Crystal; Symmetry; Case; Method; Remark; Result; expt.
LaSnSbO6; P312; (11-20) surface, 8.0 Å film; DFT (PBEsol); -; surface energy 1.30 J/m²; -
SrZnGa₂; Cmcm; -; r²SCAN+D3(BJ); -; formation energy -0.38 eV per atom; -
Ca₆Zn₅Ga; C2/m; Cd at the Zn position (CdZn) (site 2 of 3), 1 in 15; r²SCAN+SOC; doubtful: it includes the strain energy of another functional's geometry; substitution energy -0.25 eV; -
TaV₂Ge₆(001); C222; 19.8 Å film; DFT (PBEsol); -; surface energy 1.77 J/m²; -
VIr; C2/m; -; DFT (PBEsol); -; volume 13.5 Å³ per atom; VIr (P4/mmm): volume = 13.79 Å³/atom (diffraction)
Ge; P43212; (100) surface, 14.8 Å film, hydrogen-capped; PET-OMat-S (machine-learned potential); -; surface energy relative to the bulk and H2 molecules 0.328 J/m²; -
Y₂Ir₄RhB₄; Fmmm; neutral Ir vacancy defect (VIr) (site 2 of 2), 33-atom cell; r²SCAN+SOC; -; density of states within about 0.4 eV of the Fermi level 0.240 states/eV per atom; -
ZrSn4S4Se6; P3m1; neutral S vacancy (site 3 of 4), 45-atom cell; rVV10; -; "calculated widest gap near the Fermi level 0.436 eV; calculated gap between filled and empty levels 0.436 eV"; -
Cs₂SnHgBr₆; R3̄; neutral Cs vacancy defect (VCs), 30-atom cell, from the pure elements; r2SCAN meta-GGA; doubtful: it includes the strain energy of another functional's geometry; formation energy 4.03 eV; -
Ti₂Ru₄Ni₂AlSi₃; I4mm; -; PET-OMat-S (machine-learned potential); -; bulk modulus 207 GPa; -
TiW2NbSe8; P-6m2; neutral Ti-on-W antisite, 36-atom cell, from the pure elements; MS-B86bl; doubtful: it includes the strain energy of another functional's geometry; formation energy -1.02 eV; -
Hf₅ZnSb₃; P6₃/mcm; -; AM05; -; density of states within about 0.4 eV of the Fermi level 0.479 states/eV per atom; -
SrLa5In4; P4/mmm; -; r2SCAN meta-GGA; -; formation energy -0.47 eV per atom; -
FrSnTe₃; P1̄; Pb at the Sn position (PbSn), 1 in 6; DFT (PBEsol); -; "calculated widest gap near the Fermi level 0.580 eV; calculated gap between filled and empty levels 0.580 eV"; -
Zr3Co2PtAl3; P-62m; Ru substituting for Co, 1 in 6; OFR2; doubtful: it includes the strain energy of another functional's geometry; substitution energy -0.19 eV; -
RuNi₂Cu₂(112̄0); R3̄m; 6.4 Å film; r2SCAN meta-GGA; doubtful: it includes the strain energy of another functional's geometry; surface energy 2.24 J/m²; -